First-principles data

Task: estimate the PBE result for Nb3Cr2FeB (Fd-3m).
Answer: magnetic moment 0.18 μB/atom

Task: estimate the PBE0@PBE result for a sheet of As2Se3.
Answer: electron affinity χ 4.07 eV

Task: estimate the PBE+D3 result for InS (R3m).
Answer: V/N 27.1 Å3/atom
Measurements on InS (Pnnm) find a volume of 23.29 Å³/atom (diffraction).

Task: estimate the PBEsol result for AuInSn (Cm).
Answer: electronic density of states near the Fermi level (within about 0.2 eV) 0.418 states/eV per atom